Computed values

crystal, symmetry, system, functional, remark, result, measured
MgAl, "Pm-3m, cubic", -, PBE, doubtful, Fermi velocity averaged over the Fermi surface 13.13 10⁵ m/s, -
ordered SnS0.5Se0.5, -, "ultrathin sheet, uniaxial ΔL/L0 = +1.6% along the in-plane direction orthogonal to a shortest lattice vector", PBE, -, lattice parameter a 4.112 Å; b-axis length 4.540 Å; mean nearest-neighbour (NN) spacing 2.677 Å; thickness between the outermost atoms 8.465 Å; shortest S–X distance (X in the first shell) 2.615 Å; distance from sulfur to the furthest atom in its first coordination sphere 2.704 Å, -
HfZr2S3Se3, P3m1, "-4.5% uniaxial strain along [11-20], other dimensions held", HSE06, -, computed bandgap 0.67 eV, -
gray arsenic, "R-3m, rhombohedral", under uniaxial strain of -2.4% in the [1-100] direction, PBE+D3(BJ), -, average lateral strain 0.822 %, -
LiCuGa2S4, "Fmm2, orthorhombic", -, MS2, doubtful: it includes the strain energy of another functional's geometry, total-energy difference E − E(ordered I-4) 13.65 meV atom⁻¹, -
Fe5CoSe6, "P-3m1, trigonal", -, PBE, -, ΔHf -0.08 eV atom⁻¹, -
Sr2MnReO6, "Fm-3m, cubic", -, PBEsol, doubtful, theoretical density 7.207 g cm⁻³; mean nearest-neighbour (NN) spacing 2.103 Å; lattice parameter a 7.787 Å; average Mn-site bond length (6 nearest neighbors) 1.938 Å, -
MoSeTe, "C2/m, monoclinic", -, rev-vdW-DF2, -, total-energy difference E − E(ordered Pm) 6.524 meV atom⁻¹, -
ordered Ge0.25Si0.75, "Pmn2_1, orthorhombic", -, r2SCAN, -, volume 20.7 Å^3/atom, -
Cd2Zn3S3Se2, "R3m, rhombohedral", under uniaxial strain of +3% in the [0001] direction, r2SCAN, -, volume 23.4 Å^3/atom, -
WCu, "P4/nmm, tetragonal", in the TiCu lattice, r2SCAN, -, density of electronic states g(E) within roughly 0.2 eV on either side of the Fermi level 0.575 states/eV per atom; Fermi velocity averaged over the Fermi surface 3.978 10⁵ m/s, -
Cd2ZnTe3, "P3m1, trigonal", -2.4% equibiaxial strain in (0001), PBE, -, "computed direct gap Eg,dir 0.558 eV", -
Mn2Ir4HgGe, "R-3m, rhombohedral", "+3% (0001) biaxial strain, out-of-plane dimension fixed", LDA, -, total magnetic moment per atom 1.02 Bohr magnetons per atom, -
VNbO4, Cmmm, -1.2% uniaxial strain along [100], PBEsol, -, density of electronic states g(E) within roughly 0.2 eV on either side of the Fermi level 0.609 states/eV per atom; spin polarization ratio near the Fermi energy 84.18 %; largest atomic spin magnetic moment 1.502 μB; ΔE vs. the undeformed cell 2.555 meV atom⁻¹; uniaxial stress σ (positive in tension) -5.473 GPa, -
Al8C3Si3, Cm, -, PET-OMat-S (machine-learned potential), -, volume 15.9 Å^3/atom, -
GeSi7C7Sn, P3m1, -, PBEsol, -, ΔHf 0.10 eV atom⁻¹, -
Pb2SnNb3O9, P-3m1, -, PBEsol, -, density of electronic states g(E) within roughly 0.4 eV on either side of the Fermi level 0.358 states/eV per atom; GH 35.95 GPa; VRH Young's modulus 101.6 GPa; elastic tensor component C11 246.5 GPa; elastic tensor component C12 151.9 GPa; elastic tensor component C13 188.0 GPa, -
WMoS2Se2, "Cm, monoclinic", -0.75% equibiaxial strain in (100), PBE+D3(BJ), -, hole effective mass (harmonic mean over directions) 0.816 m0; ΔE vs. the undeformed cell 1.790 meV atom⁻¹; mean in-plane stress σ∥ (positive = tensile) -1.954 GPa, -
ScInAlN3, "Imm2, orthorhombic", under uniaxial strain of +0.8% in the [001] direction, PBEsol, -, distance from scandium to the furthest atom in its first coordination sphere 2.304 Å; average lateral strain -0.186 %, -
PdGe (palladium monogermanide), "P6_3/mmc, hexagonal", -, vdW-DF-C09, doubtful: it relaxed to a cell whose proportions differ from the given one's by over 8%; without LO-TO splitting, highest optical phonon frequency at Γ 213 1/cm, -
rhombohedral perovskite potassium niobate, -, under uniaxial strain of +2% in the [0001] direction, PBE, without LO-TO splitting, highest optical phonon frequency at Γ 606 1/cm, unstrained KNbO3 (R3m): highest zone-centre phonon = 600 cm⁻¹ (A1(TO) frequency)
ZrSi2N4, "R3m, rhombohedral", -, PBEsol, doubtful, theoretical density 4.682 g cm⁻³; c-axis lattice parameter 15.15 Å, -
ordered PtGe0.5Si0.5, "Pmn2_1, orthorhombic", "+1.5% (010) biaxial strain, out-of-plane dimension fixed", AM05, -, density of electronic states g(E) within roughly 0.2 eV on either side of the Fermi level 0.260 states/eV per atom, -
rutile niobium dioxide, -, under 9 GPa, PBEsol, -, density of electronic states g(E) within roughly 0.2 eV on either side of the Fermi level 0.472 states/eV per atom, -